tetragonal GeO₂
functional: DFT-PBE
mean atomic volume: 9.8 Å³/atom
expt.: volume = 9.26 Å³/atom (diffraction)

Mo3Se5Te (Cm)
functional: r2SCAN+D3(BJ)
cell length a: 13.38 Å
cell parameter along the b axis: 3.344 Å
unit-cell edge length c: 10.20 Å
mass per unit volume: 7.002 g/cm3
avg. NN distance rNN: 2.545 Å
angle β between the conventional lattice vectors a and c: 122.6 °

B2PN (Cm)
functional: DFT-PBEsol
B0: 238 GPa

Lu₃Sc₅Te (P6̄2m)
functional: LAK
remark: doubtful: it includes the strain energy of another functional's geometry
enthalpy of formation: -0.27 eV per atom